Computed values

We ran SevenNet-l3i5 (machine-learned potential) on CaYLiS3 (C2/m, monoclinic) and found that its bulk modulus B is 59 GPa. We ran r2SCAN on Ba6Sr2CaZn3 (Cmm2, orthorhombic) and found that its density is 3.762 g/cc, its mean NN distance is 3.535 Å, its unit-cell parameter a is 5.733 Å, its unit-cell parameter b is 17.24 Å, its cell parameter along the c axis is 11.04 Å and its average bond length from Sr to its 4 closest atoms is 3.357 Å. We ran PBEsol on Hf2RuRh (Fm-3m, cubic) (remark: without LO-TO splitting) and found that its highest optical phonon frequency at Γ is 170 cm-1. When PdPtF6 (R-3, rhombohedral) is calculated with PET-MAD-S 1.6 (machine-learned potential), the cell volume per atom is 13.6 Å³ per atom. Measurements on it find a volume of 13.11 Å³/atom (diffraction). When MgAg2Cu (I4/mmm, tetragonal) (+1.2% biaxial strain in the (110) plane) is calculated with vdW-DF3-opt1, the cell volume per atom is 15.9 Å³ per atom. We ran rVV10 on TiPtS3Se (P3m1, trigonal) and found that its ΔE_f is -0.89 eV/atom. When MgNiCuZn (F-43m, cubic) is calculated with PBEsol (remark: without LO-TO splitting), the highest optical phonon frequency at Γ is 314 cm-1. We ran PET-OMat-S (machine-learned potential) on CaAl2Si2-type BaCd2As2 (P-3m1, trigonal) (at 0.5 GPa) and found that its cell volume per atom is 28.1 Å³ per atom. When SrNiAuCd (R3m, rhombohedral) is calculated with PBEsol, the lowest zone-center optical phonon frequency (negative if imaginary) is 69.91 cm-1. When KRbLi2I4 (Amm2, orthorhombic) is calculated with PBEsol, the cell volume per atom is 37.4 Å³ per atom. When Ba3GeO5 (P-43m, cubic) is calculated with BLYP, the VRH shear modulus G is 21.56 GPa, the Hill-averaged Young's modulus is 58.26 GPa, the c11 is 86.16 GPa, the c12 is 54.69 GPa and the c44 is 26.63 GPa. We ran PBEsol on VAuAl (P63/mmc) (remark: not the ground state) and found that its speed of sound (shear waves, polycrystal) is 2.524 km/s and its Debye temperature from elastic constants is 340.2 K. We ran PET-OMat-S (machine-learned potential) on ScIn2AlN4 (Amm2, orthorhombic) (at 10 GPa) and found that its cell volume per atom is 13.4 Å³ per atom. We ran PBEsol on BaZn2GeGa (I4mm) and found that its bulk modulus B is 59 GPa. We ran HSE06 on YHfPdCu (F-43m, cubic) (remark: without LO-TO splitting) and found that its highest optical phonon frequency at Γ is 172 cm-1. When Ca2AgSi (Fm-3m) is calculated with HSE06, the cell volume per atom is 24.0 Å³ per atom. We ran PET-OMat-S+D3(BJ) (machine-learned potential) on vacancy-ordered double perovskite cesium zirconium bromide and found that its polycrystalline longitudinal sound velocity is 2.232 km/s, its speed of sound (shear waves, polycrystal) is 1.166 km/s and its Debye temperature from elastic constants is 117.7 K. We ran LAK on MgBeZn4Se6 (P3m1) and found that its theoretical smallest direct gap is 2.680 eV. We ran PBEsol on KScO2 (P63/mmc) (on the lattice of KLuO2) (remark: without LO-TO splitting) and found that its highest optical phonon frequency at Γ is 534 cm-1. We ran PET-OMAD-S (machine-learned potential) on ZrNb3C2N2 (Pmmm) (remark: without LO-TO splitting) and found that its highest optical phonon frequency at Γ is 620 cm-1. When CdMg4S2Se3 (R3m, rhombohedral) is calculated with PET-OMAD-S (machine-learned potential) (remark: without LO-TO splitting), the highest optical phonon frequency at Γ is 373 cm-1. We ran PET-OMat-S+D3(BJ) (machine-learned potential) on K2TaSBr5 (I4mm) and found that its cell volume per atom is 30.4 Å³ per atom. We ran EAM (force field) on ZrNi5 (Cmmm, orthorhombic) (+1.6% uniaxial strain along [010]) and found that its energy relative to the unstrained structure is 0.858 meV atom⁻¹ and its uniaxial tensile stress (negative in compression) is 1.462 GPa. We ran HSE06 on Mg3CdO4 (Imm2, orthorhombic) and found that its theoretical energy gap is 3.33 eV. When GdYIr3Ga (R3m, rhombohedral) (at 12 GPa) is calculated with PBEsol, the lowest zone-center optical phonon frequency (negative if imaginary) is 56.44 cm-1. We ran mTASK on Al2Ga2TeSe2S (Pm, monoclinic) (remark: doubtful) and found that its conduction-band effective mass is 0.44 m0. When BaSrMn2Sn2Sb2 (Amm2, orthorhombic) is calculated with LDA, the mean density of states in a window of roughly ±0.4 eV centred on E_F is 0.775 states/eV per atom, the spin polarization around the Fermi energy is -32.33 % and the highest spin moment of any atom is 3.523 Bohr magnetons. We ran PBEsol on MgLi2SnTe4 (I-4) (remark: without LO-TO splitting) and found that its highest optical phonon frequency at Γ is 331 cm-1. When Pt6In2N (Fm-3m, cubic) is calculated with SOGGA, the lowest zone-center optical phonon frequency (negative if imaginary) is 20.74 cm-1. When WNb (R3, rhombohedral) is calculated with PBEsol, the mean density of states in a window of roughly ±0.2 eV centred on E_F is 0.911 states/eV per atom. We ran RPA@r2SCAN on SrCuBi (P-6m2, hexagonal) and found that its ΔE_f is -0.63 eV/atom. When cadmium selenide (Fm-3m, cubic) (at 1 GPa) is calculated with LDA, the cell volume per atom is 21.2 Å³ per atom. As measured, CdSe (P63mc) at ambient pressure has a volume of 28.05 Å³/atom (diffraction).